[EAM (force field)] intermetallic Pt3PdCo4 (space group No. 99): lowest optical phonon at the zone centre (negative if imaginary) = 52.80 cm⁻¹
[HSE06] MgSn2PbTe4 (space group P2/m), on the lattice of MgSn2CdTe4 (remark: doubtful: the gap is so narrow that the bands may be crossed or inverted): computed smallest direct gap = 0.496 eV
[PET-MAD-S 1.6 (machine-learned potential)] magnesium copper tungsten nitride MgCu2WN4 (space group No. 121): bulk modulus = 145 GPa
[r2SCAN] Zr4GeCdC2 (space group No. 187): density of states within about 0.2 eV of the Fermi level = 0.435 states/eV per atom
[HSE06] beryllium copper telluride BeCu3Te4 (space group No. 215): volume = 24.4 Å³/atom
[DD-r²SCANH] Na2H4InO4Cl (space group No. 129): computed smallest direct gap = 7.374 eV
[SCAN] intermetallic TiPt3 (space group No. 59) (remark: doubtful: it includes the strain energy of another functional's geometry): energy of formation = -0.99 eV/atom
[r2SCAN] Ta4Rh4As3P (space group No. 6): volume = 15.0 Å³/atom
[r²SCAN+rVV10] Se2S (space group P1), -3.6% biaxial strain in the (001) plane: volume = 27.8 Å³/atom
[r2SCAN] Rb2KHg3Sb2 (space group R-3m): volume = 35.2 Å³/atom
[PBEsol] Na5InF8 (space group R-3m), started as R-3m: onset of strong absorption (10 per μm) = 6.605 eV, reflectance at 589 nm = 2.518 %, refractive index at 589 nm = 1.377, extinction coefficient at 589 nm = 0.000, refractive index at 193 nm = 1.534, extinction coefficient at 193 nm = 0.126
[PBEsol] intermetallic Co3GaAl2In (space group No. 12), -1.5% (001) biaxial strain: net moment = 0.12 μB/atom
[PET-OMat-S (machine-learned potential)] intermetallic PtCo4Al5 (space group No. 83): volume = 12.3 Å³/atom
[r2SCAN] intermetallic Au4Ag3CdIn (space group No. 2), 100% unlike-species pairs, P-1 ordering: volume = 18.1 Å³/atom
[PBEsol] MoMn3Se4 (space group P-43m) (remark: doubtful): density of states within about 0.2 eV of the Fermi level = 0.735 states/eV per atom, spin polarisation near the Fermi level = 46.38 %, largest spin moment on one atom = 3.203 μB
[PBEsol] barium uranium cadmium oxide Ba2UCdO6 (space group No. 225): energy of formation = -2.74 eV/atom
[r2SCAN] Cd2Sn2Se3Te (space group No. 99): density = 6.464 g/cm³, mean distance to the nearest neighbour = 2.860 Å, lattice constant a = 4.218 Å, lattice constant c = 11.94 Å, mean distance from the Cd site to its 6 nearest neighbours = 2.963 Å
[PET-OMat-S (machine-learned potential)] intermetallic HfMo2Sn (space group No. 11) (remark: without LO-TO splitting): top optical phonon = 255 cm-1
[PBEsol] titanium niobium aluminum carbide TiNbAlC (space group No. 164): computed band gap = 0.00 eV
[rMS-RPBEl] Ba2VO3 (space group C2/m): net moment = 0.00 μB/atom
[AM05] cubic ScPb2TaO6 (space group No. 225), at p = 3 GPa: computed band gap = 2.55 eV
[LDA] intermetallic V2MoAl (space group No. 131) (remark: doubtful: it includes the strain energy of another functional's geometry): energy of formation = -0.16 eV/atom
[r2SCAN] Sc3Sb2Te (space group P-3m1): density = 5.486 g/cm³, mean distance to the nearest neighbour = 2.916 Å, lattice constant a = 4.163 Å, lattice constant c = 10.20 Å, mean distance from the Sc site to its 6 nearest neighbours = 2.945 Å
[PBEsol] intermetallic VNi3AlGa (space group No. 25), in the TaNi3AlGa lattice: density of states within about 0.2 eV of the Fermi level = 0.883 states/eV per atom, spin polarisation near the Fermi level = -5.71 %, largest spin moment on one atom = 0.832 μB
[LDA] lutetium molybdenum carbide Lu2Mo2C3 (space group No. 12), +1.5% (001) biaxial strain: computed band gap = 0.00 eV
[MS0] strontium sodium sulfide SrNa2S2 (space group No. 164) (remark: doubtful): hole mass (harmonic mean over directions) = 1.004 m_e
[PBEsol] hafnium vanadium oxide HfVO4 (space group No. 109), uniaxial strain ∥ [100]: +1%: density of states within about 0.4 eV of the Fermi level = 0.361 states/eV per atom, spin polarisation near the Fermi level = 93.93 %, largest spin moment on one atom = 0.994 μB, energy relative to the unstrained cell = 1.248 meV/atom, uniaxial stress, positive in tension = 3.930 GPa
[HSE06] In5GaAs2Sb4 (space group Pm), +1% uniaxial strain along [010]: computed band gap = 0.00 eV
[HSE06+D3] SiSe2 (silicon(IV) selenide) (space group No. 72): lattice constant a = 5.889 Å, lattice constant c = 5.852 Å, density = 3.436 g/cm³, mean distance to the nearest neighbour = 2.275 Å, shortest distance from Si to its first shell of neighbours = 2.275 Å, longest distance from Si to its first shell of neighbours = 2.275 Å; vs experiment: a = 6.003 Å (quoted from Pearson's Handbook, on the paper's own axes), density 3.65 g/cm³
[PBEsol] B3 aluminium arsenide, -1% (001) biaxial strain: lowest optical phonon at the zone centre (negative if imaginary) = 356.6 cm⁻¹, mean electronic relative permittivity = 9.499, long-wavelength refractive index (mean over directions) = 3.082; vs experiment: unstrained AlAs (sphalerite, F-43m): refractive index 3.2 (at 540 nm); unstrained AlAs (zincblende, F-43m): electronic permittivity 8.18
[PET-OMAD-S+D3(BJ) (machine-learned potential)] cesium sodium lithium bromide Cs2NaLi2Br5 (space group No. 1), uniaxial strain ∥ [100]: -1.5%: energy relative to the unstrained cell = 0.323 meV/atom, uniaxial stress, positive in tension = -0.244 GPa
[r2SCAN] intermetallic MnCoZn2 (space group No. 139) (remark: without LO-TO splitting): top optical phonon = 260 cm-1